Computed values

According to DFT-PBEsol, ScGa3N4 (space group Cm) has a volume of 12.1 Å³ per atom.
According to DFT-PBEsol, cubic cesium potassium antimonide has a volume of 39.1 Å³ per atom.
According to DFT-PBEsol, Ge2SiC (space group P-4m2) (-1% uniaxial strain along [001]) has a volume of 16.2 Å³ per atom.
According to rSCAN, tetragonal ordered AlAs0.5Sb0.5 (space group P-4m2, tetragonal) (-2% (001) biaxial strain) has a volume of 25.5 Å³ per atom.
At the DFT-PBEsol level, tetragonal lead diselenide (space group P4_2/mnm, tetragonal) shows a volume of 30.4 Å³ per atom.
At the DFT-PBE level, rock salt lithium bromide shows a volume of 20.9 Å³ per atom. As measured, LiBr (Fm-3m) has a volume of 20.81 Å³/atom (diffraction).
According to PET-OMat-S (machine-learned potential), tetragonal GaAl2PN4 (space group I-42m, tetragonal) has a volume of 11.3 Å³ per atom.
According to DFT-PBEsol, fcc barium has a volume of 58.3 Å³ per atom. Experiment gives Ba (Im-3m) a volume of 62.50 Å³/atom (5 K, diffraction).